Simulation summary

Formula; Symmetry; Method; Remark; Result; lab value
Ge6Se7S5; No. 1; MACE-MPA-0 (machine-learned potential); doubtful: it relaxed to a cell whose proportions differ from the given one's by over 8%; "G_H 6.85 GPa; Young's modulus (Voigt–Reuss–Hill average) 17.03 GPa; maximum zone-centre vibrational frequency of the computational cell 365.2 cm⁻¹; E_mix (ref. GeSe2 and GeS2, both Fdd2) 3.486 meV atom⁻¹"; -
Ca2AuN; No. 63; DFT-PBEsol; -; "G_H 35.29 GPa; Young's modulus (Voigt–Reuss–Hill average) 89.89 GPa; Poisson's ratio (Hill) 0.274; longitudinal sound velocity v_l (polycrystalline) 4.233 km s⁻¹; transverse sound velocity v_t of the polycrystalline aggregate 2.363 km s⁻¹; θ_D from the mean sound velocity 292.9 K"; -
Sr2ZrTiO6; No. 225; DFT-PBE; -; "G_H 95.37 GPa; Young's modulus (Voigt–Reuss–Hill average) 239.2 GPa; Poisson's ratio (Hill) 0.254; longitudinal sound velocity v_l (polycrystalline) 7.512 km s⁻¹; transverse sound velocity v_t of the polycrystalline aggregate 4.314 km s⁻¹; θ_D from the mean sound velocity 602.2 K"; -
GaBAsN; No. 8; MACE-MPA-0 (machine-learned potential); -; "G_H 38.85 GPa; Young's modulus (Voigt–Reuss–Hill average) 102.4 GPa; maximum zone-centre vibrational frequency of the computational cell 638.1 cm⁻¹; E_mix (ref. GaBN2 and GaBAs2, both P3m1) 73.92 meV atom⁻¹; Poisson's ratio (Hill) 0.317; longitudinal sound velocity v_l (polycrystalline) 5.256 km s⁻¹"; -
GaAlP2; No. 115; DFT (r2SCAN); -; "G_H 54.36 GPa; Young's modulus (Voigt–Reuss–Hill average) 135.5 GPa; elastic tensor component C11 171.6 GPa; elastic tensor component C12 31.90 GPa; elastic tensor component C13 63.90 GPa; elastic tensor component C33 139.5 GPa"; -
L12 Ag3Au; Pm-3m; MACE-MPA-0 (machine-learned potential); -; "G_H 27.19 GPa; Young's modulus (Voigt–Reuss–Hill average) 74.22 GPa; ΔE_mix vs. Fm-3m Ag and Fm-3m Au -42.72 meV atom⁻¹"; -
Al6P2NAs3; No. 157; GFN1-xTB (tight binding); -; "G_H 31.59 GPa; Young's modulus (Voigt–Reuss–Hill average) 82.50 GPa; maximum zone-centre vibrational frequency of the computational cell 459.0 cm⁻¹; Poisson's ratio (Hill) 0.306; empirical Vickers hardness estimate 4.770 GPa; longitudinal sound velocity v_l (polycrystalline) 5.881 km s⁻¹"; -
In2Al3As5; R3m; PET-OMAD-S (machine-learned potential); -; "G_H 29.64 GPa; Young's modulus (Voigt–Reuss–Hill average) 76.48 GPa; elastic tensor component C11 106.0 GPa; elastic tensor component C12 41.27 GPa; elastic tensor component C13 33.56 GPa; elastic tensor component C33 118.6 GPa"; -
CaLa3Sn2; No. 164; PET-MAD-S 1.6 (machine-learned potential); -; "G_H 20.05 GPa; Young's modulus (Voigt–Reuss–Hill average) 52.43 GPa; maximum zone-centre vibrational frequency of the computational cell 173.7 cm⁻¹; Poisson's ratio (Hill) 0.307; longitudinal sound velocity v_l (polycrystalline) 3.437 km s⁻¹; transverse sound velocity v_t of the polycrystalline aggregate 1.813 km s⁻¹"; -
rocksalt cadmium monoxide; -; rVV10; doubtful; "G_H 44.97 GPa; Young's modulus (Voigt–Reuss–Hill average) 121.0 GPa; elastic tensor component C11 188.2 GPa; elastic tensor component C12 100.8 GPa; elastic tensor component C44 45.81 GPa; Poisson's ratio (Hill) 0.345"; -
boron antimonide; No. 216; DFT (LDA); -; "G_H 93.35 GPa; Young's modulus (Voigt–Reuss–Hill average) 218.0 GPa; elastic tensor component C11 204.5 GPa; elastic tensor component C12 61.82 GPa; elastic tensor component C44 111.8 GPa; Poisson's ratio (Hill) 0.168"; -
cubic gallium monophosphide; -; SevenNet-0 (machine-learned potential); -; "G_H 27.47 GPa; Young's modulus (Voigt–Reuss–Hill average) 73.01 GPa; elastic tensor component C11 100.2 GPa; elastic tensor component C12 56.59 GPa; elastic tensor component C44 32.06 GPa; Poisson's ratio (Hill) 0.329"; shear modulus 55.3 GPa (isotropic average of measured elastic constants), Young's modulus 140 GPa, C11 141.2 GPa (single crystal, 300 K), C12 62.03 GPa, C44 70.47 GPa (zincblende, single crystal, 300 K, n-type, 1-8e16 cm-3), Poisson's ratio 0.307 (zincblende)
Li2TaNbO6; No. 146; PET-MAD-S 1.6 (machine-learned potential); -; "G_H 74.94 GPa; Young's modulus (Voigt–Reuss–Hill average) 185.3 GPa; E_mix (ref. LiTaO3 and LiNbO3, both R3c) 2.136 meV atom⁻¹; Poisson's ratio (Hill) 0.236; longitudinal sound velocity v_l (polycrystalline) 5.979 km s⁻¹; transverse sound velocity v_t of the polycrystalline aggregate 3.514 km s⁻¹"; -
Ge3C; P3m1; PET-OMat-S (machine-learned potential); -; "G_H 43.07 GPa; Young's modulus (Voigt–Reuss–Hill average) 109.9 GPa; elastic tensor component C11 124.0 GPa; elastic tensor component C12 50.30 GPa; elastic tensor component C13 54.80 GPa; elastic tensor component C33 178.3 GPa"; -
Hf2N2S; No. 194; PET-OMAD-S (machine-learned potential); -; "G_H 75.96 GPa; Young's modulus (Voigt–Reuss–Hill average) 199.1 GPa; elastic tensor component C11 295.1 GPa; elastic tensor component C12 164.8 GPa; elastic tensor component C13 99.55 GPa; elastic tensor component C33 270.2 GPa"; -
Cd5S4Te; No. 160; DFT-PBEsol; -; "G_H 13.63 GPa; Young's modulus (Voigt–Reuss–Hill average) 37.83 GPa; elastic tensor component C11 77.71 GPa; elastic tensor component C12 49.77 GPa; elastic tensor component C13 39.69 GPa; elastic tensor component C33 89.46 GPa"; -
Cd2Zn2SnGeO8; Pmm2; DFT-PBEsol; -; "G_H 41.22 GPa; Young's modulus (Voigt–Reuss–Hill average) 113.2 GPa; maximum zone-centre vibrational frequency of the computational cell 717.0 cm⁻¹; E_mix (ref. CdZnSnO4 and CdZnGeO4, both Pmma) 7.857 meV atom⁻¹; Poisson's ratio (Hill) 0.373; longitudinal sound velocity v_l (polycrystalline) 5.619 km s⁻¹"; -
In3PAsSb; No. 156; PET-MAD-S 1.6+D3(BJ) (machine-learned potential); -; "G_H 23.93 GPa; Young's modulus (Voigt–Reuss–Hill average) 62.72 GPa; elastic tensor component C11 90.07 GPa; elastic tensor component C12 38.96 GPa; elastic tensor component C13 33.65 GPa; elastic tensor component C33 103.4 GPa"; -
La3YO6; No. 6; SevenNet-l3i5+D3(BJ) (machine-learned potential); -; "G_H 26.32 GPa; Young's modulus (Voigt–Reuss–Hill average) 73.39 GPa; Poisson's ratio (Hill) 0.394; longitudinal sound velocity v_l (polycrystalline) 4.847 km s⁻¹; transverse sound velocity v_t of the polycrystalline aggregate 2.027 km s⁻¹; θ_D from the mean sound velocity 273.2 K"; -
Al6AsP5; No. 157; GFN1-xTB (tight binding); -; "G_H 36.04 GPa; Young's modulus (Voigt–Reuss–Hill average) 92.14 GPa; maximum zone-centre vibrational frequency of the computational cell 387.5 cm⁻¹; E_mix (ref. AlP and AlAs, both P63mc) -16.72 meV atom⁻¹"; -
Sn2GeSi7C2; No. 8; PET-OMat-S (machine-learned potential); -; "G_H 45.76 GPa; Young's modulus (Voigt–Reuss–Hill average) 116.4 GPa; maximum zone-centre vibrational frequency of the computational cell 650.5 cm⁻¹; Poisson's ratio (Hill) 0.272; longitudinal sound velocity v_l (polycrystalline) 6.112 km s⁻¹; transverse sound velocity v_t of the polycrystalline aggregate 3.420 km s⁻¹"; -
Cs2ClBr; No. 166; DFT-PBE; -; "G_H 5.55 GPa; Young's modulus (Voigt–Reuss–Hill average) 14.29 GPa; elastic tensor component C11 18.13 GPa; elastic tensor component C12 6.65 GPa; elastic tensor component C13 8.79 GPa"; -
Al2Ga4P3As3; No. 1; GFN1-xTB (tight binding); -; "G_H 31.72 GPa; Young's modulus (Voigt–Reuss–Hill average) 80.84 GPa; maximum zone-centre vibrational frequency of the computational cell 386.4 cm⁻¹; E_mix (ref. Al2PAs and Ga2PAs, both R3m) -34.61 meV atom⁻¹; Poisson's ratio (Hill) 0.274; empirical Vickers hardness estimate 4.790 GPa"; -
SrZrO2; R3m; MACE-MPA-0 (machine-learned potential); -; "G_H 31.58 GPa; Young's modulus (Voigt–Reuss–Hill average) 85.48 GPa; elastic tensor component C11 155.5 GPa; elastic tensor component C12 97.95 GPa; elastic tensor component C13 44.74 GPa; elastic tensor component C33 188.7 GPa"; -
Ba2ZrTiO6; No. 123; MACE-MPA-0 (machine-learned potential); -; "G_H 91.31 GPa; Young's modulus (Voigt–Reuss–Hill average) 229.0 GPa; elastic tensor component C11 282.2 GPa; elastic tensor component C12 93.45 GPa; elastic tensor component C13 93.51 GPa; elastic tensor component C33 271.4 GPa"; -
HfZr2In3C6; No. 6; PET-OMAD-S (machine-learned potential); -; "G_H 81.01 GPa; Young's modulus (Voigt–Reuss–Hill average) 210.3 GPa; maximum zone-centre vibrational frequency of the computational cell 600.8 cm⁻¹; E_mix (ref. ZrInC2 and HfInC2, both P2/m) -0.953 meV atom⁻¹"; -
ZnSnPAs; No. 160; PET-OMAD-S (machine-learned potential); -; "G_H 28.03 GPa; Young's modulus (Voigt–Reuss–Hill average) 73.10 GPa; elastic tensor component C11 107.5 GPa; elastic tensor component C12 50.24 GPa; elastic tensor component C13 34.48 GPa; elastic tensor component C33 106.6 GPa"; -
silver indium ditelluride chalcopyrite; -; SevenNet-l3i5 (machine-learned potential); -; "G_H 11.89 GPa; Young's modulus (Voigt–Reuss–Hill average) 32.04 GPa; elastic tensor component C11 44.66 GPa; elastic tensor component C12 29.87 GPa; elastic tensor component C13 30.30 GPa; elastic tensor component C33 45.14 GPa"; -
strontium metaplumbate; No. 63; MACE-MPA-0 (machine-learned potential); -; "G_H 50.92 GPa; Young's modulus (Voigt–Reuss–Hill average) 131.5 GPa; maximum zone-centre vibrational frequency of the computational cell 567.5 cm⁻¹"; -
NbVC; No. 156; PET-OMat-S (machine-learned potential); -; "G_H 75.39 GPa; Young's modulus (Voigt–Reuss–Hill average) 201.7 GPa; elastic tensor component C11 375.8 GPa; elastic tensor component C12 122.6 GPa; elastic tensor component C13 127.2 GPa; elastic tensor component C33 358.8 GPa"; -
Y3Sc4N7; No. 160; PET-OMat-S (machine-learned potential); -; "G_H 130.0 GPa; Young's modulus (Voigt–Reuss–Hill average) 312.1 GPa; elastic tensor component C11 346.4 GPa; elastic tensor component C12 92.90 GPa; elastic tensor component C13 79.65 GPa; elastic tensor component C33 363.8 GPa"; -
TiMo2WFe8; No. 156; EAM (force field); -; "G_H 88.27 GPa; Young's modulus (Voigt–Reuss–Hill average) 232.4 GPa; elastic tensor component C11 342.0 GPa; elastic tensor component C12 149.3 GPa; elastic tensor component C13 145.1 GPa; elastic tensor component C33 334.4 GPa"; -